crystal & symmetry & system & observed & functional & calculated direct gap Eg,dir [eV] \\
\hline
BeCdZnTe3 & P3m1 & - & - & mBEEF & 1.611 \\
LaCuO3 & P21/c & - & - & DFT-HSE06 & 2.779 \\
Cs2MoO2S2 & C2/c & (001) facet, 8.7 Å film & - & DFT-HSE06 & 3.606 \\
Ca2NbN3 & C2/c & - & - & DFT-HSE06 & 2.596 \\
Cs3AgF4 & Immm & (100) facet, 8.1 Å film & - & HISS & 4.200 \\
SnGe3Se3Te & R3m & (11-20) facet, 8.1 Å film & - & HISS+SOC & 1.502 \\
Li3SbO4 (lithium orthoantimonate) & P2/c & - & - & DFT-HSE06 & 5.268 \\
FePb2C6N6 & P-3 & isolated sheet, 2 layers & - & DFT-HSE06 & 4.527 \\
Rb2ZrBr6 & Fm-3m & (111) facet, 12.3 Å film & - & HISS & 4.575 \\
Na3Ba3As2Bi & P-62m & (10-10) facet, 14.2 Å film & - & HISS+SOC & 0.629 \\
MgAu2F8 & C2/m & isolated sheet, 1 layer & - & HISS+SOC & 5.292 \\
pyrite-type SnN2 & - & (001) facet, 10.2 Å film & - & HSE12s & 1.619 \\
Y2SSeH2 & P-3m1 & (11-20) facet, 9.4 Å film & - & DFT-HSE06 & 2.828 \\
Pb2Ti3O8 & C2/m & (110) facet, 5.3 Å film & - & GW (G0W0 from r²SCAN) & 5.522 \\
Cs2Sb & Pnma & (110) facet, 8.8 Å film & - & DFT-HSE06 & 0.170 \\
RbKSc2As2O & I4mm & (100) facet, 8.7 Å film & - & DFT-r2SCAN & 0.365 \\
Mg4ZnSe5 & R3m & (11-20) facet, 4.1 Å film & - & DFT-HSE06 & 3.733 \\
Ba2SiO2S2 & P21/m & (010) facet, 15.1 Å film & - & HSE12s & 4.419 \\
Al5P4As & Cm & (010) facet, 3.9 Å film & - & TM & 2.417 \\
SrAu2SiSe4 & I222 & (100) facet, 6.6 Å film & - & PBEsol+D3 & 2.558 \\
Hf5SSe8Te & Cm & - & - & HSE06+D3 & 1.541 \\
Al2GeSe & I-42d & (110) surface, 4.1 Å film & - & DFT-HSE06 & 2.084 \\
CsRbSb2S4 & C2 & (100) surface, 11.8 Å film & - & HSEsol & 2.519 \\
CdSnO3 (cadmium metastannate) & Pnma & (100) facet, 8.4 Å film & bulk CdSnO3 (Pnma): band gap 3.0 eV (powder) & DFT-HSE06 & 2.458 \\